First-principles data

La6AlGe2 in Immm / DFT-r2SCAN / atomic volume 31.2 Å3/atom
Mn4CuZnN2 in Amm2 / DFT-r2SCAN / atomic volume 11.6 Å3/atom
Ca4NH5 in Immm / DFT-r2SCAN / atomic volume 15.0 Å3/atom
CaPt2GaGe in P4/nmm / DFT-r2SCAN / atomic volume 18.7 Å3/atom
Y2Mg2Ni15 in R-3m / DFT-r2SCAN / atomic volume 12.8 Å3/atom
Ba3BiSb in P21/c / r2SCAN+rVV10 / atomic volume 45.1 Å3/atom
YAu9Zn3 in C2/m / DFT-r2SCAN / atomic volume 17.8 Å3/atom
C10H18BrNO4S in P21 / r2SCAN+rVV10 / atomic volume 8.9 Å3/atom
Ca3La2Ir2 in C2/m / DFT-r2SCAN / atomic volume 30.0 Å3/atom
WFeGe in F-43m / DFT-r2SCAN / atomic volume 14.6 Å3/atom
La7GaBi2N2 in I4/mmm / r2SCAN+rVV10 / atomic volume 28.1 Å3/atom
Rb3TaPo3Se in R3m / r2SCAN+rVV10 / atomic volume 42.1 Å3/atom
SrPtGa3 in I4mm / DFT-r2SCAN / atomic volume 20.4 Å3/atom
MgPd14Pt in P4/mmm / DFT-r2SCAN / atomic volume 15.0 Å3/atom
Cs3Ce2AcTe6 in C2/m / r2SCAN+rVV10 / atomic volume 43.3 Å3/atom
Mg3Cu8Zn in R3m / DFT-r2SCAN / atomic volume 13.7 Å3/atom
Y6PtIn2 in P-62m / DFT-r2SCAN / atomic volume 28.3 Å3/atom
Hf3Ti7Ga3Sb3 in P-62m / DFT-r2SCAN / atomic volume 18.4 Å3/atom
HfNbIr6 in P4/mmm / DFT-r2SCAN / atomic volume 15.1 Å3/atom
TlH3F4 in R-3c / DFT-r2SCAN / atomic volume 13.0 Å3/atom
Nd2Mo4O15 in P-1 / DFT-r2SCAN / atomic volume 15.4 Å3/atom [experiment: volume 15.33 Å³/atom (293 K, diffraction)]
CsLi2BiI6 in R-3 / r2SCAN+rVV10 / atomic volume 44.6 Å3/atom
K3In3SnBr8 in R-3m / r2SCAN+rVV10 / atomic volume 37.3 Å3/atom
C14 Laves phase KAu2 / DFT-r2SCAN / atomic volume 22.8 Å3/atom [experiment: volume 22.34 Å³/atom (diffraction)]
MgCdO2 in I-42d / DFT-r2SCAN / atomic volume 13.8 Å3/atom
Sr2CuO2F in R-3m / DFT-r2SCAN / atomic volume 18.3 Å3/atom
(PH4)(HI2) in Cm / r2SCAN+rVV10 / atomic volume 21.6 Å3/atom
C14H13F2N3O2S in P-1 / r2SCAN+rVV10 / atomic volume 9.5 Å3/atom
Cs3Hg2Br7 in Cmmm / r2SCAN+rVV10 / atomic volume 35.3 Å3/atom
Ba2IrOs3O12 in C2 / DFT-r2SCAN / atomic volume 14.4 Å3/atom
CdMn2I6 in C2/m / r2SCAN+U+rVV10 / atomic volume 39.0 Å3/atom
La6CAs2 in P21/c / r2SCAN+rVV10 / atomic volume 28.8 Å3/atom